Calculated properties

Compound & Space group & Case & Theory & Remark & Result & expt. \\
\hline
Mo2S3 & P21/m & - & PBE+U & - & lattice constant a 6.483 Å; b 3.602 Å; unit-cell edge length c 9.252 Å; β 103.07 ° & - \\
CeIn₃ & Pm-3m, no. 221 & - & optB86b-vdW & in its own antiferromagnetic order & magnetic moment 0.00 μB per atom & - \\
Sn₄As₃ & R-3m, no. 166 & - & SCAN & - & lattice constant a 4.102 Å; unit-cell edge length c 36.229 Å & a = 4.087, c = 36.045 Å (X-ray diffraction) \\
C54 TiSi₂ & Fddd, no. 70 & - & PET-OMat (a learned potential that was trained on PBE), at its own relaxed structure and not DFT's & - & ΔH_f -0.55 eV atom⁻¹ & formation enthalpy -170.9 kJ/mol, or -0.5904 eV/atom (powder, high-temperature calorimetry) \\
MnSiO3 & P21/c & - & PBEsol, at 300 K with vibrations, on the crystal relaxed again in that & - & atomic volume 11.7 A^3/atom & volume 11.39 Å³/atom (diffraction) \\
zinc-blende GaAs & F-43m & - & r2SCAN meta-GGA & - & highest Γ-point phonon frequency including LO-TO splitting 287 1/cm; Γ-point LO phonon wavenumber 287 1/cm & zone-centre LO phonon 297 cm⁻¹ (zinc blende, infrared lattice spectra) \\
CdCl2-type CoCl2 & R-3m & - & r2SCAN0 & - & lattice constant a 3.572 Å; unit-cell edge length c 17.996 Å & a = 3.544 Å (CdCl2 type) \\
LaPd₂As₂ & I4/mmm, no. 139 & - & BLYP & - & ΔH_f -0.79 eV atom⁻¹ & - \\
beta-K₂SO₄ & - & - & PBE+D3 & - & ΔH_f -1.97 eV atom⁻¹ & formation enthalpy -1437.8 kJ/mol (arcanite, 298 K) \\
Pb₃(B₃O₇)(NO₃) & Pnma, no. 62 & structure from r2SCAN relaxation & r2SCAN with independent particles and HSE06's gap, where absorption reaches 1 per μm & - & theoretical E_g,opt 4.64 eV & - \\
CsLu₇S₁₁ & Cmce, no. 64 & structure from r2SCAN with the rVV10 vdW correction & r2SCAN+rVV10 with independent particles and HSE06's gap, where absorption reaches 1 per μm & by direct transitions alone, 0.49 eV above the indirect gap & theoretical E_g,opt 3.28 eV & - \\
MgAl2O4 spinel & Fd-3m & on the r2SCAN structure & QSGW & - & theoretical bandgap 10.26 eV & - \\
USi₃ & Pm-3m, no. 221 & - & r2SCAN-L & - & lattice constant a 4.028 Å & a = 4.036 Å (diffraction) \\
alpha-Al₂O₃ & - & structure from r2SCAN relaxation & GLLB-SC & - & theoretical bandgap 9.74 eV & band gap 8.8 eV (α (sapphire)) \\
Tl₄PbTe₃ & I4/mcm, no. 140 & - & PBE+D3 & - & lattice constant a 8.833 Å; unit-cell edge length c 13.129 Å & a = 8.849, c = 13.059 Å (diffraction) \\
BaCuTeF & P4/nmm, no. 129 & - & BEEF-vdW & - & theoretical E_g (direct) 1.13 eV & band gap 2.3 eV (P4/nmm, 298 K, bulk) \\